Calculated properties

CaNiAl (No. 57); DFT-r2SCAN; unit-cell parameter a: 5.608 Å; unit-cell parameter b: 7.554 Å; unit-cell parameter c: 5.394 Å; density ρ: 3.655 g/cm^3; mean distance to the closest neighbouring atom: 2.566 Å; minimum interatomic distance: 2.443 Å
Rb3NiO2, (100) slab, ~9 Å thick, outermost Rb replaced by K; DFT-HSE06; highest spin magnetic moment among all atomic sites: 0.936 μB
Sn3Ge2Si (I-4m2); PBEsol+D3; calculated E_gap: 0.00 eV
Cu2ZnGeTe4 (I-4); DFT-r2SCAN (remark: doubtful: the gap is so narrow that the bands may be crossed or inverted); calculated E_gap: 0.04 eV
LuCuO2 (No. 166); DFT-HSE06; calculated E_gap: 3.85 eV
Na4UO5 (No. 87), substitutional vanadium on the uranium site, 1 out of 4; DD-RSH-CAM (remark: doubtful); calculated largest E_g near the Fermi energy: 2.876 eV
MgIrO4 (P21/c); DFT-PBEsol; volume: 10.8 A^3/atom
HfZr3Ti2Ni2 (I4mm); PET-OMat-S (machine-learned potential); volume: 18.1 A^3/atom
Ga7PAs2Sb4 (No. 8), Se(As) defect (site 2 of 2), 1 out of 6; DFT (LDA) (remark: doubtful: it includes the strain energy of another functional's geometry); substitutional energy: 0.00 eV
HfZr2Zn3 (110) surface (No. 123), d_slab = 7.0 Å; DFT-r2SCAN; mean distance to the closest neighbouring atom: 2.831 Å; film thickness measured between the outermost atomic centers: 4.799 Å; minimum interatomic distance: 2.791 Å
GdInO3 (Pnma); DFT-PBEsol; highest spin magnetic moment among all atomic sites: 6.853 μB
SrMgAu5 (I-4m2), (100) surface, 3.6 Å film; mBEEF; workfunction: 4.93 eV
MoPt15N32 (No. 148); DFT-PBEsol (remark: doubtful: the moment doesn't fit the electron count, so bands are partly filled on this k-mesh); highest spin magnetic moment among all atomic sites: 1.426 μB
ordered Mg0.75Zn0.25Cu2 (No. 8), V(Cu)× defect (site 2 of 6), 36-site supercell, all Δμ = 0 relative to the elemental phases; DFT-r2SCAN; energy of formation: 1.17 eV
Ga2SiSe (110) surface (No. 122), d_slab = 8.0 Å; DFT-PBEsol; calculated E_gap: 0.80 eV
FeCo2 (P4/mmm), neutral Co vacancy (next to 4 Co and 4 Fe), 24-atom cell; PBEsol+DMFT; largest long-lived d-shell local moment in the paramagnetic state: 2.478 μB; highest instantaneous on-site magnetic moment of the d electrons: 2.734 μB
CoNi5Al9 (No. 146); rMS-RPBEl (remark: doubtful: it includes the strain energy of another functional's geometry); E_f: -0.59 eV atom⁻¹
UNi2P2 (No. 139); DFT-HSE06; magnetization M: 0.50 μB per atom
Y2CS (No. 166), C(S)× defect, 28-site supercell, all Δμ = 0 relative to the elemental phases; DFT-PBEsol; energy of formation: 6.22 eV
CaMgCu (No. 14), Sn(Mg) defect, 1 out of 8; optB88-vdW (remark: doubtful: it includes the strain energy of another functional's geometry); substitutional energy: -0.79 eV
Ni4AgAl5 (P4/mmm); MACE-MPA-0 (machine-learned potential); E_f: -0.53 eV atom⁻¹
ordered Cd0.5Hg0.5Se0.75Te0.25 (No. 156), V(Hg)× defect (next to 4 Se), 32-atom supercell; DFT-r2SCAN; mean radial displacement of the defect's first coordination shell (positive outward): -0.189 Å; maximum host-atom displacement: 0.286 Å
ordered In0.8Ga0.2N (No. 82), C(N) defect (next to 4 In), 1 out of 15; DFT-r2SCAN; unit-cell parameter a: 7.772 Å; unit-cell parameter c: 4.886 Å; avg. dopant–NN distance (4 neighbors): 2.168 Å; relative change in volume per atom: 0.703 %
ordered In0.5Ga0.5P0.25Sb0.75 (No. 8), V(In)× defect (site 3 of 4), 48-atom supercell; DFT-r2SCAN; mean radial displacement of the defect's first coordination shell (positive outward): -0.457 Å; maximum host-atom displacement: 0.494 Å
MgScNiCu (No. 216); BLYP; calculated E_gap: 0.00 eV
Hf6N5 (C2/m), (110) surface, 9.1 Å film; DFT-PBEsol; DOS within ~0.2 eV of E_F: 0.429 states/eV per atom
NbMoCu2Al8 (No. 149); DFT-PBEsol; DOS within ~0.4 eV of E_F: 0.607 states/eV per atom
Cs2TaF2Br4 (No. 12), Ta(i)× defect, 36-site supercell, all Δμ = 0 relative to the elemental phases; DFT-HSE06 (remark: doubtful: it includes the strain energy of another functional's geometry); energy of formation: 3.16 eV
rutile HfO2 (001) surface, d_slab = 6.4 Å; HSE06@PBE; calculated direct gap E_g,dir: 5.837 eV; vs experiment: bulk HfO2 (monoclinic, P21/c): smallest direct gap 5.61 eV (powder, 300 K, diffuse reflectance)
Pb5S2SeTe2 (C2), Bi substituting for S (site 1 of 2), 1 in 6; rVV10; substitutional energy: 2.20 eV
Cs2Li2ThSe4 (No. 12), V(Li)× defect, 27-site supercell, all Δμ = 0 relative to the elemental phases; DFT-r2SCAN; energy of formation: 3.48 eV
Bi5SbTe9 (No. 156), V(Bi)× defect (site 1 of 5), 45-site supercell, all Δμ = 0 relative to the elemental phases; PBEsol+D3(BJ) (remark: doubtful: it includes the strain energy of another functional's geometry); energy of formation: 3.08 eV